Simulation summary

B2 AlCo (Pm-3m)
functional: r2SCAN
bulk modulus: 199 GPa
expt.: bulk modulus = 162 GPa (CsCl type)

MgGeN2 (P3m1)
functional: PET-OMat-S+D3(BJ) (machine-learned potential)
bulk modulus: 133 GPa

hexagonal CrZrN2 (P-6)
functional: SevenNet-l3i5 (machine-learned potential)
bulk modulus: 230 GPa

orthorhombic GeMoO5 (Pmn2_1)
functional: PET-OMat-S (machine-learned potential)
bulk modulus: 155 GPa

trigonal MoReS2Te2 (P3m1)
functional: PBE+D3(BJ)
bulk modulus: 58 GPa

rhombohedral AlGaAsSb (R3m)
functional: PBE+D3(BJ)
bulk modulus: 60 GPa

hexagonal GaInO3 (P6_3/mmc)
functional: PET-OMat-S (machine-learned potential)
bulk modulus: 166 GPa

trigonal ordered Ta0.5Nb0.5N (P3m1)
functional: MACE-MPA-0 (machine-learned potential)
bulk modulus: 227 GPa

monoclinic V2TiWO8 (P2/m)
functional: MACE-MPA-0 (machine-learned potential)
bulk modulus: 177 GPa

cubic ErCu2Y (Fm-3m), with the lattice vectors of YCu2In
functional: r2SCAN
bulk modulus: 122 GPa

In3NPAs (P3m1)
functional: revPBE
bulk modulus: 58 GPa

β-Li3Sb
functional: vdW-DF-C09
bulk modulus: 35 GPa

rhombohedral ordered Sc0.5Ga0.5N (R-3m)
functional: PBEsol
bulk modulus: 219 GPa

Na2Be2AsSb (P-6m2)
functional: LDA
remark: doubtful
bulk modulus: 48 GPa

tetragonal PbGeSSe (P4/mmm)
functional: SevenNet-l3i5 (machine-learned potential)
bulk modulus: 56 GPa

rhombohedral AuPt (R-3m)
functional: EAM (force field)
bulk modulus: 175 GPa

MnFeRh2 (P4/mmm)
functional: MACE-MPA-0 (machine-learned potential)
bulk modulus: 190 GPa

wurtzite InSb
functional: WC
bulk modulus: 43 GPa
expt.: InSb (zincblende, F-43m): bulk modulus = 47 GPa

α-Sn (Fd-3m)
functional: MACE-MPA-0 (machine-learned potential)
bulk modulus: 36 GPa
expt.: bulk modulus = 43 GPa (diamond cubic (alpha))

CaSr4 (R-3m)
functional: PET-OMAD-S (machine-learned potential)
bulk modulus: 13 GPa

TiFe3Co2 (Cmmm)
functional: PET-OMat-S (machine-learned potential)
bulk modulus: 159 GPa

normal spinel SnMg2O4 (Fd-3m)
functional: PBE
bulk modulus: 140 GPa

trigonal ordered CdSe0.5Te0.5 (P3m1)
functional: PBE+D3(BJ)
bulk modulus: 45 GPa

trigonal Zn3SSeTe (P3m1)
functional: PET-OMat-S (machine-learned potential)
bulk modulus: 53 GPa

tetragonal Zr5SiN8 (I-4)
functional: PET-OMat-S (machine-learned potential)
bulk modulus: 110 GPa

monoclinic Zn7HgS6Se2 (Cm)
functional: Stillinger-Weber (force field)
bulk modulus: 83 GPa

tetragonal ZnCd2Se3 (I-4m2)
functional: PBE
bulk modulus: 49 GPa

rhombohedral Cu4Ni (R-3m)
functional: PET-OMat-S (machine-learned potential)
bulk modulus: 155 GPa

cubic ZrAs (Fm-3m)
functional: rSCAN
bulk modulus: 126 GPa

cubic Sr (Im-3m)
functional: PET-OMAD-S (machine-learned potential)
bulk modulus: 12 GPa
expt.: Sr (Fm-3m): bulk modulus = 12.4 GPa (quoted experiment)

Ti (P6/mmm)
functional: r2SCAN
bulk modulus: 119 GPa
expt.: bulk modulus = 107 GPa (equation of state from high pressure-temperature diffraction)

trigonal ordered Al0.5Ga0.5N (P3m1)
functional: MACE-MPA-0 (machine-learned potential)
bulk modulus: 169 GPa